Computed values

Stillinger-Weber (force field) gives Zn4S3Se (space group P3m1) (at 4.5 GPa) a volume of 19.7 Å3/atom.
SevenNet-0 (machine-learned potential) gives KYHf2O6 (space group P4/mmm) a volume of 13.7 Å3/atom.
PBE gives L12 NbIr3 a volume of 15.0 Å3/atom. Experimentally, NbIr3 (Pm-3m) has a volume of 14.75 Å³/atom (diffraction).
r2SCAN gives PbTi2GeO6 (space group P4mm) a volume of 13.2 Å3/atom.